monoclinic CuCdScS3 in Cm, monoclinic was studied in TASK, where its computed minimum direct energy gap equals 2.014 eV.
tetragonal Li2TlAsS4 in I-42m, tetragonal was studied in MACE-MPA-0 (machine-learned potential), where its lowest optical phonon frequency at Γ (imaginary shown as negative) equals 39.74 cm^-1.
Within r2SCAN meta-GGA, rhombohedral Ta2PtAl3 in R-3m, rhombohedral is found to have a DOS near EF (about ±0.2 eV) of 0.401 states/eV per atom.
Within WC, AlN in F-43m (+1.5% biaxial strain in the (001) plane) is found to have a strain energy of 3.521 meV/atom and an average in-plane stress (tensile positive) of 3.784 GPa.
Within r2SCAN meta-GGA, monoclinic WP2 (tungsten diphosphide) in C2/m, monoclinic (uniaxially strained by -1.5% along [100]) (remark: without LO-TO splitting) is found to have a highest phonon wavenumber at q = 0 (without LO–TO splitting) of 500 cm^-1. As measured, unstrained WP2 (C2/m) has a highest zone-centre phonon of 508 cm⁻¹ (single crystal, Raman scattering).
hexagonal SrPt2Au3 in P6/mmm, hexagonal was studied in HSE06 hybrid DFT, where its V/N equals 20.3 Å³/atom.
orthorhombic CdZn3SeTe3 in Amm2, orthorhombic (ε_biax = -0.5% in the (010) plane) was studied in GLLB-SC, where its computed minimum direct energy gap equals 1.569 eV.
Within DFT (PBEsol), pyrochlore Lu2V2O7 in Fd-3m (+2.4% uniaxial strain along [110]) is found to have a net magnetization of 0.18 Bohr magnetons per atom. Measurements on Lu2V2O7 (Fd-3m) find a net moment of 0.176 μB/atom (at 5 K, by magnetisation measurements, on a polycrystal).
Within SOGGA, cubic CaLiScIn in F-43m, cubic is found to have a lowest optical phonon frequency at Γ (imaginary shown as negative) of 132.3 cm^-1.
monoclinic Ag2SiS3 in P21/c, monoclinic was studied in HSEsol+SOC, where its computed minimum direct energy gap equals 2.629 eV.
L12-ordered AgCu3 was studied in optB88-vdW, where its V/N equals 13.8 Å³/atom.
Within DFT-LDA, monoclinic Cu2CdGeSe3Te in Cm, monoclinic (uniaxially strained by +1% along [010]) is found to have a strain energy of 0.489 meV/atom and a uniaxial tensile stress (negative in compression) of 0.643 GPa.
Within r2SCAN meta-GGA, orthorhombic HfNb3CN3 in Amm2, orthorhombic is found to have a V/N of 11.2 Å³/atom.
Within r2SCAN+SOC, rhombohedral Ga3AlP2Sb2 in R3m, rhombohedral is found to have a V/N of 24.6 Å³/atom.
KSbS2 in P-3m1 was studied in DFT-LDA, where its directional harmonic mean hole mass ⟨1/mh*⟩⁻¹ equals 0.851 m₀, its G_Hill equals 24.94 GPa, its E_VRH equals 63.62 GPa, its elastic constant C11 equals 79.93 GPa and its elastic constant C12 equals 34.18 GPa.
rhombohedral Al6BAs7 in R3m, rhombohedral was studied in PET-OMat-S (machine-learned potential), where its K0 equals 71 GPa.